Computed values

Compound, Symmetry, System, Theory, net magnetization [μ_B/atom], experiment
vanadium(IV) telluride (VTe₂), R3m, under 0.5 GPa pressure, HSE06+D3(BJ), 0.33, -
Fe₄Ga₂Ni, R3̄m, -, optB88-vdW, 1.17, -
B2 plutonium monosulphide, -, -, LDA, 2.83, -
ilmenite NiTiO3, R-3, -, TM, 0.00, "saturation moment per atom 0.446 μB (in a saturating field, 1.5 K, pulsed-field magnetisation)"